DFT (PBEsol) run on Pb2ZrSnO6 (space group No. 160) finished: volume = 14.2 Å³ per atom
SevenNet-0 (machine-learned potential) run on Zn3S2Se (space group No. 156), 1.5 GPa (remark: without LO-TO splitting) finished: highest zone-center phonon frequency = 296 cm⁻¹
vdW-DF-C09 run on ZrWMo (space group No. 74), +1% equibiaxial strain in (001) finished: density of states within about 0.2 eV of the Fermi level = 0.510 states/eV per atom, energy relative to the unstrained cell = 3.129 meV/atom, mean in-plane stress, positive in tension = 2.659 GPa
r2SCAN meta-GGA run on RuIr (space group No. 166) finished: lattice constant a = 2.700 Å, lattice constant c = 13.24 Å, density = 17.48 g/cm³, mean distance to the nearest neighbour = 2.700 Å, shortest distance from Ir to its first shell of neighbours = 2.700 Å, longest distance from Ir to its first shell of neighbours = 2.702 Å
PBE0@PBE run on Zn3WN4 (space group No. 31), (100)-plane biaxial strain: -3.6%, cell clamped out of plane finished: theoretical band gap = 4.89 eV [experimental value: unstrained Zn3WN4 (Pmn21): band gap 4.0 eV (powder, diffuse reflectance)]
PET-MAD-S 1.6 (machine-learned potential) run on Au5Cu3Sn8 (space group No. 10), -1% uniaxial strain parallel to [001] finished: volume = 21.2 Å³ per atom
PBE+D3(BJ) run on BiSbSe3 (space group No. 8) finished: density = 7.037 g/cm³, mean distance to the nearest neighbour = 2.718 Å, lattice constant a = 14.62 Å, lattice constant b = 4.003 Å, lattice constant c = 9.180 Å, β of the conventional cell = 93.89 °
SevenNet-l3i5+D3(BJ) (machine-learned potential) run on BAlN2 (space group No. 187) finished: formation energy = -0.51 eV per atom